[RPBE] ulexite (NaCaB5O6(OH)6·5H2O): C33 = 38.6 GPa, C44 = 12.1 GPa, C66 = 10.0 GPa
[LAK] LiZnN (space group F-43m): atomic volume = 9.9 Å^3/atom; vs experiment: volume 9.67 Å³/atom (diffraction)
[HSE06+D3] orthorhombic gadolinium ferrite: cell length a = 5.570 angstrom, b-axis length = 7.608 angstrom, cell parameter along the c axis = 5.303 angstrom; vs experiment: a = 5.609, b = 7.669, c = 5.349 Å (diffraction, on the paper's own axes)
[r2SCAN+D4] L12 LaPd3: ΔHf = -0.82 eV/atom